formula; symmetry; system; theory; remark; result; measured
TlGeI3; #221; -; TPSS; -; volume per atom 39.7 Å^3/atom; -
Hf2ZrTiO8; Cmmm; -1.2% biaxial strain in the (010) plane; PBEsol; -; "frequency of the lowest Γ-point optical mode (negative values denote imaginary frequencies) 76.48 1/cm; average high-frequency dielectric constant 5.505; static refractive index n(0) averaged over directions 2.346"; -
CuFeAsO4; #62; -; PBE+U; -; largest on-site spin moment 3.750 μB; -
SnC2O6; #21; -; PBEsol; -; volume per atom 12.0 Å^3/atom; -
ErV; #187; -; PBEsol; -; magnetic moment 1.42 μ_B/atom; -
Sn2S3Se; #44; -0.75% biaxial strain in the (001) plane; PBEsol; -; "elastic strain energy 0.739 meV atom⁻¹; mean in-plane stress σ∥ (positive = tensile) -0.545 GPa"; -
LaH2F; #191; -3% uniaxial strain along [11-20], other dimensions held; r2SCAN; -; "elastic strain energy 5.616 meV atom⁻¹; uniaxial stress (+ tensile, − compressive) -3.497 GPa"; -
LaB6; Pm-3m; -; PBEsol; -; volume per atom 10.1 Å^3/atom; volume 10.26 Å³/atom (diffraction)
Hf3ZrO8; #38; -; PBE; doubtful; hole eff. mass (directional harmonic avg.) 1.216 mₑ; -
SrLa3Co4P4; #99; -; PBE; -; largest on-site spin moment 0.730 μB; -
CuBr; Fm-3m; -; optB88-vdW; -; bulk modulus B 49 GPa; CuBr (F-43m): bulk modulus 36.6 GPa (powder, high-pressure neutron diffraction)
NiIr; #166; on the lattice of NiCu; PBE; -; magnetic moment 0.00 μ_B/atom; -